crystal & space group & system & lab value & theory & result \\
\hline
zinc-blende BP & F-43m & -0.5% uniaxial strain along [110] & unstrained BP (F-43m): volume 11.68 Å³/atom (diffraction) & PET-MAD-S 1.6 (machine-learned potential) & volume 11.7 Å³/atom \\
L10 AuPd & P4/mmm, no. 123 & - & AuPd (alloy, Fm-3m): resistivity 23.53 μΩ cm (293 K, recommended value from a critical evaluation of measurements) & DFT (r2SCAN) & resistivity at 300 K 2.7 μΩ cm \\
cubic Ag3Ta & Pm-3m, no. 221 & - & - & MACE-MPA-0 (machine-learned potential) & lowest optical phonon at the zone centre (negative if imaginary) 62.59 cm⁻¹ \\
Ag & Fm-3m & - & volume 17.06 Å³/atom (diffraction) & DFT (LDA) & volume 16.1 Å³/atom \\
rhombohedral ordered Ga0.25Sc0.25Al0.5N & R-3m, no. 166 & - & - & PET-OMAD-S (machine-learned potential) & lowest optical phonon at the zone centre (negative if imaginary) 129.7 cm⁻¹; mean lattice thermal conductivity at 300 K 10.81 W/(m K); lattice thermal conductivity across the c axis at 300 K 12.86 W/(m K); lattice thermal conductivity along the c axis at 300 K 6.702 W/(m K); mean lattice thermal conductivity at 300 K with a single isotope of each element 10.84 W/(m K) \\
tetragonal ordered Sc0.5Al0.5N & P4/nmm, no. 129 & +2.4% (001) biaxial strain & - & DFT-PBEsol & transverse speed of sound in a polycrystal 6.115 km/s; elastic Debye temperature 925.3 K \\
rhombohedral MoNbZrC2 & R3m, no. 160 & - & - & DFT (LDA) & density of states within about 0.2 eV of the Fermi level 0.300 states/eV per atom \\
TiNi2Sn & Fm-3m & at 4 GPa & - & PET-OMAD-S (machine-learned potential) & lowest optical phonon at the zone centre (negative if imaginary) 128.8 cm⁻¹ \\